{"formula": "Sn4GeSi3", "sg": "Pmm2", "case": "+2.4% biaxial strain in the (010) plane", "xc": "r2SCAN meta-GGA", "energy relative to the unstrained cell [meV/atom]": 12.26, "mean in-plane stress, positive in tension [GPa]": 2.871}
{"formula": "Hf2ZrS2Se4", "case": "sheet, uniaxial ΔL/L0 = +1.5% along the in-plane direction orthogonal to a shortest lattice vector", "xc": "DFT (PBEsol)", "remark": "doubtful", "mean electron effective mass [electron masses]": 0.36}
{"formula": "CaCdCo5Zn5", "sg": "P3m1, trigonal", "xc": "MACE-MPA-0 (machine-learned potential)", "lowest optical phonon at the zone centre (negative if imaginary) [cm⁻¹]": 26.66}
{"formula": "Ag2In4Sn", "sg": "I4mm, tetragonal", "xc": "r2SCAN meta-GGA", "density of states within about 0.2 eV of the Fermi level [states/eV per atom]": 0.410}
{"formula": "InAl6N5As2", "sg": "Imm2, orthorhombic", "xc": "DFT (PBEsol)", "density of states within about 0.4 eV of the Fermi level [states/eV per atom]": 0.176}
{"formula": "magnesium sulfate (MgSO4)", "sg": "Cmcm, orthorhombic", "xc": "DFT (PBE)", "lattice constant a [Å]": 5.216, "lattice constant b [Å]": 8.005, "lattice constant c [Å]": 6.599, "density [g/cm³]": 2.901, "mean distance to the nearest neighbour [Å]": 1.574, "shortest distance from O to its first shell of neighbours [Å]": 1.465, "experiment": "a = 5.175, b = 7.876, c = 6.495 Å (300 K, diffraction, on the paper's own axes), density = 2.96 g/cm³ (orthorhombic)"}
{"formula": "Fe6PdPt", "sg": "P4/mmm", "xc": "DFT (PBEsol)", "density of states within about 0.2 eV of the Fermi level [states/eV per atom]": 1.080, "spin polarisation near the Fermi level [%]": -56.88, "largest spin moment on one atom [μB]": 2.664}
{"formula": "Ba2SrTi3O9", "sg": "Pm", "case": "+1.6% biaxial strain in the (001) plane, other dimensions held", "xc": "DFT (PBE)", "remark": "doubtful", "hole mass (harmonic mean over directions) [m_e]": 1.323}
{"formula": "ZrSiC2", "sg": "P63mc, hexagonal", "xc": "PET-MAD-S 1.6 (machine-learned potential)", "formation energy [eV per atom]": -0.1}
{"formula": "beta-cristobalite SiO2", "sg": "I-42d", "case": "at 2.5 GPa", "xc": "PET-OMat-S (machine-learned potential)", "volume [Å³ per atom]": 14, "experiment": "SiO2 (P3221) at ambient pressure: volume = 12.58 Å³/atom (298 K, diffraction)"}
{"formula": "manganese(II) bromide (MnBr2)", "sg": "P42/mnm, tetragonal", "xc": "rev-vdW-DF2", "remark": "not the ground state", "net magnetic moment [μB per atom]": 1.7}
{"formula": "B6AlSb7", "sg": "Cm, monoclinic", "case": "-1.2% strain applied along the [100] axis", "xc": "PET-OMAD-S+D3(BJ) (machine-learned potential)", "volume [Å³ per atom]": 19}
{"formula": "magnesium (Mg)", "sg": "R-3m, rhombohedral", "xc": "MEAM (force field)", "bulk modulus [GPa]": 37, "experiment": "Mg (P63/mmc): bulk modulus = 35.4 GPa (300 K)"}
{"formula": "NbTaV2Si4", "sg": "Pmmm, orthorhombic", "case": "under an applied pressure of 8 GPa", "xc": "WC", "volume [Å³ per atom]": 14}
{"formula": "Cd2Hg3SeTe4", "sg": "Imm2, orthorhombic", "xc": "r2SCAN meta-GGA", "lattice constant a [Å]": 4.606, "lattice constant b [Å]": 22.97, "lattice constant c [Å]": 6.470, "density [g/cm³]": 6.871, "mean distance to the nearest neighbour [Å]": 2.779}
{"formula": "LiInSeTe", "sg": "I212121, orthorhombic", "case": "+1.5% biaxial strain in (001), no Poisson relaxation", "xc": "DFT (PBE)", "mean distance to the nearest neighbour [Å]": 2.689, "shortest distance from Li to its first shell of neighbours [Å]": 2.639, "longest distance from Li to its first shell of neighbours [Å]": 2.809}
{"formula": "ZrSnSi2O8", "sg": "Immm, orthorhombic", "case": "-4.5% biaxial strain in (001), no Poisson relaxation", "xc": "DFT (PBEsol)", "theoretical band gap [eV]": 3.4}
{"formula": "NiAlF5", "sg": "C2/m, monoclinic", "case": "biaxially strained by -0.8% in the (001) plane", "xc": "r2SCAN meta-GGA", "net magnetic moment [μB per atom]": 0.0}
{"formula": "VSSe", "sg": "P-6m2, hexagonal", "case": "biaxially strained by -1% in the (0001) plane", "xc": "DFT (PBE)", "net magnetic moment [μB per atom]": 0.2}
{"formula": "MgZnO2", "sg": "C2/m, monoclinic", "xc": "DFT (PBEsol)", "volume [Å³ per atom]": 10}
{"formula": "WMo2ReS8", "sg": "Pmm2, orthorhombic", "xc": "GFN1-xTB (tight binding)", "remark": "doubtful: it relaxed to a cell whose proportions differ from the given one's by over 8%", "volume [Å³ per atom]": 17}
{"formula": "trirutile zinc tantalate", "xc": "mBJ", "theoretical band gap [eV]": 4.2, "experiment": "ZnTa2O6 (Pbcn): band gap = 4.36 eV"}
{"formula": "Cd2Zn6S7Se", "sg": "Cm, monoclinic", "case": "biaxially strained by -0.75% in the (010) plane", "xc": "DFT (PBEsol)", "lattice constant a [Å]": 26.35, "lattice constant b [Å]": 3.909, "lattice constant c [Å]": 6.672, "density [g/cm³]": 4.597, "mean distance to the nearest neighbour [Å]": 2.345, "shortest distance from S to its first shell of neighbours [Å]": 2.299}
{"formula": "InS", "sg": "Pnnm", "xc": "MS2", "remark": "doubtful: the result may owe much to the strain of another method's geometry", "theoretical smallest direct gap [eV]": 2.037, "experiment": "smallest direct gap = 2.58 eV (orthorhombic, single crystal, 10 K, optical absorption)"}